| crystal | symmetry | system | theory | remark | result | measured |
|---|---|---|---|---|---|---|
| BaPb2Te3 | P-3m1 | - | HSE06 | - | volume 38 Å³ per atom | - |
| W2S3Te | Pm | - | rVV10 | - | energy of formation -0.6 eV per atom | - |
| LaZnSi | I4_1md | - | SevenNet-l3i5 (machine-learned potential) | without LO-TO splitting | top optical phonon 285 cm⁻¹ | - |
| InGa4Sb5 | I-4m2 | - | HSEsol | - | calculated smallest direct gap 0.477 eV | - |
| CdCuZn2 | P4/mmm | keeping the AgCuZn2 lattice | AM05 | - | density of states within about 0.2 eV of the Fermi level 0.167 states/eV per atom | - |
| WMoSi2 | P4mm | - | PET-OMAD-S (machine-learned potential) | - | lowest optical phonon at the zone centre (negative if imaginary) 185.3 cm⁻¹ | - |
| CdPbAs2 | P-4m2 | - | PBEsol | - | energy of formation 0.1 eV per atom | - |
| Cs2AgPbF6 | Fm-3m | - | HSE06 | without LO-TO splitting | top optical phonon 307 cm⁻¹ | - |
| HfZr3Zn2 | P4mm | - | r2SCAN | - | density of states within about 0.2 eV of the Fermi level 0.838 states/eV per atom; Drude plasma energy (mean over directions) 3.853 eV; Drude plasma energy (in the basal plane) 4.267 eV; Drude plasma energy (along c) 2.850 eV; resistivity times mean free path, ρλ (mean over directions) 13.49 10⁻¹⁶ Ω m²; resistivity times mean free path, ρλ (in the basal plane) 11.15 10⁻¹⁶ Ω m² | - |
| SrPtSb-type BaPtAs | - | - | r2SCAN-L | - | calculated band gap 0.0 eV | - |
| trigonal barium disilicide | P-3m1 | - | r2SCAN | without LO-TO splitting | top optical phonon 402 cm⁻¹ | BaSi2 (orthorhombic, Pnma): highest zone-centre phonon = 486 cm⁻¹ (film, Raman microscopy) |
| SrPtTeO6 | P312 | - | LDA | - | volume 14 Å³ per atom | - |
| molybdenum dinitride | P6_422 | - | r2SCAN+D3(BJ) | - | highest zone-centre vibration of the computed cell 1139 cm⁻¹ | - |
| CuCdAlS3 | Cm | under biaxial strain of +2% in the (001) plane | optB88-vdW | - | calculated smallest direct gap 0.746 eV | - |
| Hf3TiN3 | R3m | - | r2SCAN+D3(BJ)-ATM | - | energy of formation -1.7 eV per atom | - |
| Ba2AgAuAs2 | P-6m2 | - | r2SCAN+SOC | - | volume 28 Å³ per atom | - |
| SrGe2Br6 | C2/m | - | r2SCAN+rVV10 | - | density 4.146 g/cm³; mean distance to the nearest neighbour 2.824 Å; lattice constant a 17.20 Å; lattice constant b 4.174 Å; lattice constant c 8.031 Å; β of the conventional cell 98.24 ° | - |
| rhombohedral LaGaO3 | R-3c | +3.6% uniaxial strain along [1-100] | B1WC | - | calculated band gap 5.0 eV | unstrained LaGaO3 (Pnma): band gap = 4.4 eV |
| LaInF6 | Fm-3m | +2% biaxial strain in the (001) plane | PET-MAD-S 1.6 (machine-learned potential) | - | lowest optical phonon at the zone centre (negative if imaginary) 31.22 cm⁻¹ | - |
| TiNi4Ga | C2/m | - | r2SCAN+rVV10 | - | volume 12 Å³ per atom | - |
| In5Br3I2 | C2/m | - | PBEsol | - | mean electron mass 0.22 electron masses | - |
| Y6WO12 | R-3 | +3% equibiaxial strain in (11-20), other strain components zero | r2SCAN | - | mean distance to the nearest neighbour 2.120 Å; shortest distance from O to its first shell of neighbours 1.940 Å; longest distance from O to its first shell of neighbours 2.337 Å | - |
| LiNbO3-type magnesium metasilicate | - | - | N12 | - | static permittivity 13 | MgSiO3 (enstatite, Pbca): static permittivity = 8.23 (natural mineral) |
| BeCdGe2As4 | I-4 | under uniaxial strain of +2% in the [001] direction | r2SCAN | - | energy relative to the unstrained cell 2.224 meV/atom; uniaxial stress, positive in tension 1.605 GPa | - |
| CsKGa2S4 | I422 | - | r2SCAN-L | - | mean electron mass 0.48 electron masses | - |
| NbPd2Al | P4/mmm | - | HSE06 | - | calculated band gap 0.0 eV | - |
| SiGe | Amm2 | +3% [100]/[001] shear strain | Tersoff (force field) | - | energy relative to the unstrained cell 4.119 meV/atom; shear stress 2.058 GPa | - |
| Sr4SnTe5 | I4/mmm | under uniaxial strain of -1.5% in the [001] direction | r2SCAN | doubtful | mean electronic relative permittivity 9.007; long-wavelength refractive index (mean over directions) 3.001 | - |
| YMnAl2 | Cmcm | - | HSE06 | - | lowest optical phonon at the zone centre (negative if imaginary) 113.5 cm⁻¹ | - |
| WPt4 | I4/m | - | HSE06 | - | calculated band gap 0.0 eV | - |
| Cs2CdZnF6 | Fm-3m | - | AM05 | - | volume 17 Å³ per atom | - |
| Nb3SnS8 | P-3m1 | - | HSE06+D3(BJ) | - | volume 19 Å³ per atom | - |